DFT results

At the DFT-HSE06 level, CdCaO2 in P4/mmm shows a theoretical band gap of 1.79 eV. Experiment gives Cd0.5Ca0.5O (alloy, Fm-3m) an optical gap of 2.83 eV.
At the DD-r2SCANH with spin-orbit coupling level, fergusonite NbLuO4 shows a theoretical band gap of 6.01 eV.
At the HSE06+D3 level, BiSrO2Cl in Cmcm shows a theoretical band gap of 4.58 eV. Experiment gives it a band gap of 3.5 eV (powder).
At the DFT-HSE06 level, PdAgCs2Cl5 in P4/mmm shows a theoretical band gap of 1.50 eV.
According to DFT-r2SCAN, Be3NiHf2 in R-3m has a theoretical band gap of 0.00 eV.
According to DFT-HSE06, K3OCl in R-3 has a theoretical band gap of 2.42 eV.
At the DFT-HSE06 level, ZnPbF6 in R-3 shows a theoretical band gap of 4.13 eV.
According to r2SCAN+U+rVV10, Fe2Rb3Cl9 in P-3m1 has a theoretical band gap of 2.20 eV.
At the DFT-r2SCAN level, LiB in P6/mmm shows a theoretical band gap of 0.00 eV.
According to DFT-HSE06, Ga3Zn2Cu2P5 in I-4m2 has a theoretical band gap of 0.37 eV.
According to GW (G0W0 from r2SCAN), CaGeSe2 in R-3m has a theoretical band gap of 2.16 eV.
At the DFT-r2SCAN level, Sc2YLaO6 in Pmc21 shows a theoretical band gap of 4.74 eV.
At the DD-r2SCANH level, NiPS in P21/c shows a theoretical band gap of 0.70 eV.
According to DFT-r2SCAN, Pt2ThLu in Pmn21 has a theoretical band gap of 0.00 eV.
According to DFT-PBE, SnHfRh2 in Fm-3m has a theoretical band gap of 0.00 eV.
According to DFT-HSE06, Pd2Se3Cl in P-1 has a theoretical band gap of 1.38 eV.
According to DFT-HSE06, SnNa4S4 in P-421c has a theoretical band gap of 3.19 eV. Experiment gives SnNa4S4 (tetragonal, second modification) a band gap of 3.25 eV.
According to DFT-r2SCAN, PdCo2La2P4 in P-4m2 has a theoretical band gap of 0.00 eV.
At the DFT-PBE level, Ir7La3B2 in R-3m shows a theoretical band gap of 0.00 eV.
According to DFT-r2SCAN, Cd2BiTlO6 in R3 has a theoretical band gap of 0.18 eV.
According to PBE+U, CsVO2 in Pnma has a theoretical band gap of 1.23 eV.
According to DFT-HSE06, AgKS in Pnma has a theoretical band gap of 3.19 eV.
At the DFT-HSE06 level, GaPO4 in C2 shows a theoretical band gap of 6.64 eV. Experiment gives GaPO4 (P3121) a band gap of 7.1 eV.
According to DFT-HSE06, TlLa5S8 in I-4 has a theoretical band gap of 2.13 eV.
At the DFT-HSE06 level, ErTmN2 in R-3m (remark: 4f levels left out) shows a theoretical band gap of 0.97 eV.
At the DFT-HSE06 level, Zn2Mn3Li2As4 in I-42m shows a theoretical band gap of 1.56 eV.
At the DFT-PBE level, FeMn2F6 in P-31m shows a theoretical band gap of 0.21 eV.
According to DD-r2SCANH with spin-orbit coupling, BaAl2O4 in P6322 has a theoretical band gap of 7.42 eV. In the lab, BaAl2O4 (P63) shows a band gap of 5.8 eV (approximate).
At the DFT-HSE06 level, CsMgScSe3 in Cmcm shows a theoretical band gap of 2.79 eV.
At the DFT-HSE06 level, K4PdP2Cl2 in Ima2 shows a theoretical band gap of 2.06 eV.
According to DD-RSH-CAM with spin-orbit coupling, ilmenite SnMgO3 has a theoretical band gap of 6.03 eV. Measurements on SnMgO3 (phase not stated) find an optical gap of 3.38 eV (film, direct allowed, spray-deposited from 1:1 Mg:Sn solution, annealed at 500 C, Tauc plot).
According to DFT-r2SCAN, OsRuHfSi in F-43m has a theoretical band gap of 0.70 eV.